- Si5C [Imm2], 4.5 GPa: DFT (LDA) density of electronic states g(E) within roughly 0.2 eV on either side of the Fermi level 0.092 states/eV per atom
- W2Mo2Ir3Pt [Cmm2]: HISS+SOC density of electronic states g(E) within roughly 0.2 eV on either side of the Fermi level 0.437 states/eV per atom
- In2GaAlP3As [Cm]: DFT (PBEsol) (remark: without LO-TO splitting) highest Γ-point phonon frequency 397 cm-1
- GeO [P213]: hybrid DFT (HSE06) maximum zone-centre phonon frequency ω_max of the modelled cell 468.8 cm-1
- HfPd2Zn [P63/mmc]: DFT (PBEsol) (remark: without LO-TO splitting) highest Γ-point phonon frequency 229 cm-1
- Ga3AlAsN3 [Pm]: DFT (PBEsol) atomic volume 13.7 Å3/atom
- SnHf2SiO8 [P2/m]: DFT (LDA) (remark: doubtful: it includes the strain energy of another functional's geometry) E_f -3.13 eV per atom
- hcp Zn, initially HCP: DFT (r2SCAN) phonon-limited basal-plane resistivity at 300 K 5.921 micro-ohm cm, phonon contribution to the c-axis resistivity at 300 K 6.961 micro-ohm cm, electron-phonon coupling strength λ 0.460, electron MFP at 300 K 16.39 nm; vs expt.: resistivity 5.8 μΩ cm (in the basal plane, heading says room temperature, text says near 0 C), resistivity 6 μΩ cm (along c, heading says room temperature, text says near 0 C), electron–phonon coupling constant 0.37 (recommended thermodynamic lambda)
- Hg3Te2F2 [I213]: DFT (r2SCAN) mean clamped-ion dielectric constant 7.231, directionally averaged long-wavelength refractive index 2.689, birefringence n∥ − n⊥ relative to the optic axis 0.000
- KNa4CuO2Se [P4/mmm], -1.5% uniaxial strain along [001]: DFT (PBEsol) (remark: without LO-TO splitting) highest Γ-point phonon frequency 673 cm-1
- SrCaSn [F-43m]: hybrid DFT (HSE06) atomic volume 39.5 Å3/atom; vs expt.: SrCaSn (Pnma): volume 35.12 Å³/atom (diffraction)
- NiAs-type SnCu [P63/mmc], +2.4% biaxial strain in the (10-10) plane: DFT (LDA) density of electronic states g(E) within roughly 0.2 eV on either side of the Fermi level 0.340 states/eV per atom, Fermi velocity averaged over the Fermi surface 11.39 10⁵ m/s
- Rb2Sn2SbBi [Cm]: TASK computed energy band gap 0.81 eV
- ZnLaSn [P4/nmm]: DFT (PBEsol) E_f -0.60 eV per atom
- NiFe [C2/m]: DFT (LDA) net spin moment 1.51 μ_B/atom; vs expt.: NiFe (alloy, Fm-3m): saturation moment per atom 1.64 μB (magnetic induction)
- Ta2WTi2C5 [P3m1]: hybrid DFT (HSE06) computed energy band gap 0.00 eV
- In6GaAlP8 [R3m]: DFT (r2SCAN) E_f -0.42 eV per atom
- tetragonal Ru2Ge3, (001) plane strained biaxially by +1.5%: PET-OMat-S (machine-learned potential) E_strain 7.211 meV per atom, mean in-plane normal stress in the tension-positive convention 4.827 GPa
- chalcopyrite ZnSiN2: DD-RSH-CAM computed energy band gap 5.35 eV
- In3GaP3As [Pmm2], on the lattice of In3GaP3Sb: DFT (r2SCAN) average nearest-neighbour interatomic distance 2.527 angstrom, As-site bond length averaged over the 4 nearest neighbours 2.651 angstrom
- Hf3SiO8 [P-43m]: r2SCAN-L atomic volume 10.3 Å3/atom
- Rb2HfBr4I2 [C2/m], -1.2% uniaxial strain parallel to [010]: N12 mean clamped-ion dielectric constant 3.470, directionally averaged long-wavelength refractive index 1.863
- In4HfO8 [C2/m]: DFT (PBEsol) polycrystalline shear modulus in the Voigt-Reuss-Hill approximation 41.97 GPa, Hill-averaged Young's modulus 113.0 GPa, Poisson's ratio (Voigt–Reuss–Hill average) 0.346, polycrystalline longitudinal elastic wave velocity vl 5.167 km s⁻¹, polycrystalline transverse sound velocity 2.507 km s⁻¹
- CaCdO2 [P3121], in the SrCdO2 lattice: PBEsol0+SOC computed smallest direct gap 3.399 eV; vs expt.: unstrained Cd0.5Ca0.5O (alloy, Fm-3m): optical gap 2.83 eV